First-principles data

AM05 gives HfFe6Ge6 [P6/mmm, hexagonal] (biaxial ε_∥ = -0.8%, (10-10) plane) a total magnetic moment per atom of 0.58 Bohr magnetons per atom.

HSE06+D3(BJ) predicts that Ti2Br5Cl [Amm2] (on the lattice of Zr2Br5Cl) has a total magnetic moment per atom of 0.25 Bohr magnetons per atom.

DFT-PBEsol predicts that Mn3Pd5 [P2/m, monoclinic] has a total magnetic moment per atom of 0.00 Bohr magnetons per atom.

DFT-PBEsol gives W3CoNi4 [P4/mmm, tetragonal] a total magnetic moment per atom of 0.29 Bohr magnetons per atom.

rVV10 gives C6H6Cl6FeO9Ru2 [P-1, triclinic] a total magnetic moment per atom of 0.13 Bohr magnetons per atom.

DFT-r2SCAN predicts that BaSmPt4 [F-43m] has a total magnetic moment per atom of 0.98 Bohr magnetons per atom.

LDA+U gives plutonium trifluoride (PuF3) [P63/mmc, hexagonal] a total magnetic moment per atom of 1.25 Bohr magnetons per atom.

DFT-r2SCAN gives hexagonal Mn3Sn a total magnetic moment per atom of 2.80 Bohr magnetons per atom.

DFT-HSE06 gives CoPdNi4 [C2/m] (remark: doubtful: the cells may be in different spin or electronic states, so their differences needn't come from the stated change) a total magnetic moment per atom of 0.92 Bohr magnetons per atom.

OFR2 gives L10 iron platinum [P4/mmm, tetragonal] (at p = 4 GPa) a total magnetic moment per atom of 1.63 Bohr magnetons per atom. Experiment gives FePt (P4/mmm) at ambient pressure a net moment of 1.7 μB/atom.

PBEsol+SOC gives URh2Si2 [Fmmm, orthorhombic] (biaxial ε_∥ = +1.5%, (110) plane) a total magnetic moment per atom of 0.00 Bohr magnetons per atom.

SOGGA gives Fe9Al2Ga [C2/m, monoclinic] (atomic ordering with Immm symmetry) a total magnetic moment per atom of 1.47 Bohr magnetons per atom.

DFT (LDA) gives LiCrTe2 [P-3m1, trigonal] a total magnetic moment per atom of 0.75 Bohr magnetons per atom.

GAM gives MgVH6 [R-3m, rhombohedral] a total magnetic moment per atom of 0.18 Bohr magnetons per atom.

DFT-PBEsol predicts that americium dibromide (AmBr2) [P21/c, monoclinic] has a total magnetic moment per atom of 2.33 Bohr magnetons per atom.

DFT-r2SCAN gives Sn2VTe4 [P-1, triclinic] a total magnetic moment per atom of 0.00 Bohr magnetons per atom.

DFT (LDA) gives MnIr3O8 [R-3m, rhombohedral] (+1% uniaxial deformation along [11-20]) a total magnetic moment per atom of 0.21 Bohr magnetons per atom.

WC gives PdNi2 [P-3m1] (+1.5% biaxial strain in the (0001) plane) a total magnetic moment per atom of 0.57 Bohr magnetons per atom.

MGGAC predicts that Ba2UCoS6 [Fm-3m, cubic] has a total magnetic moment per atom of 0.10 Bohr magnetons per atom.

DFT-PBEsol predicts that copper aluminate spinel has a total magnetic moment per atom of 0.14 Bohr magnetons per atom.

MS0 predicts that Co5NiO8 [F-43m, cubic] has a total magnetic moment per atom of 1.42 Bohr magnetons per atom.

MS-B86bl predicts that Ba3CaIr2O8 [P-3m1, trigonal] has a total magnetic moment per atom of 0.12 Bohr magnetons per atom.

DFT-r2SCAN predicts that TiCo4Al3 [I4/mmm, tetragonal] (at p = 12 GPa) has a total magnetic moment per atom of 0.15 Bohr magnetons per atom.

DFT-PBEsol gives Hf2TiO5 [Cmc21, orthorhombic] (at p = 4 GPa) (remark: doubtful: it relaxed to a cell whose proportions differ from the given one's by over 8%) a total magnetic moment per atom of 0.09 Bohr magnetons per atom.